First-principles data

PdPtRhSn (F-43m, no. 216); r2SCAN; calculated band gap: 0.00 eV
Cu4Zn3Ga (P4/mmm); r2SCAN; formation energy: -0.10 eV/atom
Li2Sn5 (P4/mbm, no. 127); r2SCAN; volume: 23.5 Å³/atom; vs measured: volume 23.56 Å³/atom (diffraction)
LiAg3HfS4 (P-43m); r2SCAN shifted to the HSE06 gap; refractive index at long wavelengths: 2.27; electronic permittivity: 5.17; refractive index at 589 nm: 2.40; onset of direct absorption at 1 per μm: 2.90 eV; calculated onset above band gap: 0.43 eV; onset of direct absorption at 10 per μm: 3.98 eV
Au2BaLaZn2 (P-3m1, no. 164); r2SCAN; field gradient Vzz (Ba): -7.80 ×10²¹ V/m²; field gradient's asymmetry (Ba): 0.00; quadrupole coupling size (Ba): 44.5 MHz; highest NQR line (Ba): 22.3 MHz; field gradient Vzz (La): -1.15 ×10²¹ V/m²; field gradient's asymmetry (La): 0.00
As2O8Sr3 (P2_1/c, no. 14); r2SCAN; r2SCAN gap without the coupling: 4.59 eV
ScMgIn2 (P4/mmm); r2SCAN; electrons per atom (filled shells, Sc 3d): 2.1; band centre from the Fermi level (filled shells, Sc 3d): -1.47 eV; electrons per atom (filled shells, In 5s): 1.2; band centre from the Fermi level (filled shells, In 5s): -5.81 eV; electrons per atom (filled shells, In 5p): 2.6; band centre from the Fermi level (filled shells, In 5p): -2.79 eV
AlFe5Hf4 (P4/mmm, no. 123); r2SCAN; mean interband ε2 from 800 to 2500 nm: 33
Ba6BiP2Br3 (C2/m); r2SCAN+rVV10; electrons per atom (filled shells, Ba 5p): 6.0; band centre from the valence band top (filled shells, Ba 5p): -13.53 eV; electrons per atom (filled shells, Bi 6s): 1.8; band centre from the valence band top (filled shells, Bi 6s): -9.20 eV; electrons per atom (filled shells, Bi 6p): 5.0; band centre from the valence band top (filled shells, Bi 6p): -0.71 eV
Bi4Pt4Ti3 (I-42m, no. 121); r2SCAN; gap slope with pressure: 13.8 meV/GPa; calculated gap slope with log volume: -1.60 eV; hydrostatic bulk modulus: 116 GPa
CrRb4Se4 (P4_2/nmc, no. 137); HSE06; calculated least direct gap: 1.99 eV
CrCuMn2N (P-4m2, no. 115); r2SCAN; mean Bader basin volume (Cr): 11.5 Å³; mean Bader basin volume (Mn): 11.6 Å³; mean Bader basin volume (Cu): 16.5 Å³; mean Bader basin volume (N): 9.5 Å³
Al2P2Rb2S9 (Pmn2_1, no. 31); r2SCAN+rVV10 shifted to the HSE06 gap; onset of direct absorption at 1 per μm: 3.96 eV; calculated onset above band gap: 0.27 eV; onset of direct absorption at 10 per μm: 4.33 eV; direct absorption at 589 nm: 0.00 per μm; efficiency of an ideal solar cell 0.5 μm thick by direct absorption: 0.2 %
Ga5PdY (P4/mmm, no. 123); r2SCAN; volume: 18.4 Å³/atom
SrPdZnGa (R3m); r2SCAN; reflectance (450 nm): 54 %; reflectance (550 nm): 59 %; reflectance (633 nm): 68 %; reflectance (650 nm): 69 %
Co4Si7Zr4 (I4/mmm, no. 139); r2SCAN; mean Bader basin volume (Zr): 13.7 Å³; mean Bader basin volume (Co): 12.3 Å³; mean Bader basin volume (Si): 15.0 Å³
Cu4NiPd4 (I4/mmm, no. 139); r2SCAN; states at the Fermi level per eV per atom of its element (Ni 3d): 1.06; states at the Fermi level per eV per atom of its element (Pd 4d): 0.31; states at the Fermi level per eV per atom of its element (Cu 3d): 0.15
CrNaS4Sn (Pm, no. 6); r2SCAN; electron mass (along a): 0.41 m_e; electron mass (along b): 0.59 m_e; electron mass (normal to the ab plane): 2.0 m_e
Ca2IrBiN (P4/mmm); r2SCAN; electrons per atom (filled shells, Ir 5d): 7.7; band centre from the Fermi level (filled shells, Ir 5d): -2.67 eV; electrons per atom (filled shells, Bi 6s): 1.9; band centre from the Fermi level (filled shells, Bi 6s): -10.86 eV; electrons per atom (filled shells, Bi 6p): 4.4; band centre from the Fermi level (filled shells, Bi 6p): -2.25 eV
ordered W0.875Mo0.125 (Im-3m, no. 229); r2SCAN; volume: 15.9 Å³/atom
Ba2BiPd6Te (C2/m, no. 12); r2SCAN+rVV10; mean interband ε2 from 800 to 2500 nm: 18
AuBr2Cl3Cs6 (C2/m, no. 12); r2SCAN+rVV10; calculated least direct gap with spin-orbit coupling: 3.72 eV
FeZn4 (I4/m, no. 87); r2SCAN; formation energy: 0.03 eV/atom
Ni2O8P2Sr (P-1, no. 2); r2SCAN+U; elastic constant (C24): 0.8 GPa; elastic constant (C25): 9.0 GPa; elastic constant (C26): 10.3 GPa; elastic constant (C34): 3.7 GPa; elastic constant (C35): 7.9 GPa; elastic constant (C36): 0.6 GPa
P2Zr (Pnma, no. 62); r2SCAN; mean interband ε2 from 800 to 2500 nm: 24
Cl8MgRb3Tl3 (R-3m, no. 166); r2SCAN+rVV10; calculated least direct gap: 4.18 eV; calculated band gap with spin-orbit coupling: 3.93 eV
Ca4IrSr (Immm, no. 71); r2SCAN; volume: 38.4 Å³/atom
AlBiO6Sr2 (I4/m, no. 87); r2SCAN; volume: 12.5 Å³/atom
Br2F8Ni (P-1, no. 2); HSE06; calculated band gap: 4.50 eV
YPuCl6 (C2); r2SCAN+rVV10 shifted to the HSE06 gap; refractive index at 589 nm (nearly perpendicular to the ab plane): 1.68; refractive index at 589 nm (at 8° from a): 1.72; refractive index at 589 nm (along b): 1.73
Lu2Zn17 (R-3m); r2SCAN; shear modulus: 61.6 GPa; Young's modulus: 153 GPa; Poisson ratio: 0.24; density: 8.43 g/cm³; hydrostatic bulk modulus: 98.0 GPa; universal anisotropy index: 0.03
Fe2P3Se (Pm); r2SCAN; resistivity times mean free path along worst axis: 114 ×10⁻¹⁶ Ω m²; spin polarisation of current: 7 %